DFT results

formula; space group; theory; V/N [A^3/atom]; observed
Ba₃Y₂O₅Cl₂; No. 139; r²SCAN; 20.3; -
SnS; P212121; r2SCAN+rVV10; 25.3; SnS (Pnma): volume = 24.54 Å³/atom (diffraction)
BaSb; Pbca; r2SCAN+rVV10; 41.6; -
sodium orthonitrate; No. 61; r²SCAN; 11.5; -
Sc₃WO₇; No. 20; r2SCAN+U; 11.4; -
W₂Ir₃B₅; No. 44; r²SCAN; 10.6; -
MgPt₇Ge₂; No. 139; r²SCAN; 16.0; -
NbVO4; P2/c; r2SCAN+U; 10.9; -
NpVI₆; No. 162; r2SCAN+U+rVV10; 40.2; -
Ir₃Ga₂S₂; No. 166; r²SCAN; 16.1; -
CaY₅Ru₄; No. 123; r²SCAN; 23.0; -
Mg₂Pd₂In; No. 71; r²SCAN; 18.5; -
Sr₂PbF₆; No. 71; r²SCAN; 16.6; -
Sc₄CoRh₃; No. 123; r²SCAN; 16.3; -
BaB2H6; R3m; r2SCAN+rVV10; 11.1; -
NbNi₂; No. 139; r²SCAN; 13.0; -
CaMg₂Ga₆; No. 71; r²SCAN; 20.1; -
Cs2KGa3F12; R-3m; r²SCAN; 16.2; -
LaNiPuS₄; No. 11; r²SCAN; 20.9; -
γ-silver(I) tungstate; No. 227; r²SCAN; 14.6; -
Ba₂CmRuO₆; No. 225; r²SCAN; 15.1; -
C₃₀H₂₀Cu₄N₂O₁₆; No. 2; r2SCAN+rVV10; 10.2; -
Cs₂PtTeO₆; No. 164; r²SCAN; 19.5; -
Mn4Ni15Ge; P4/mmm; r²SCAN; 11.2; -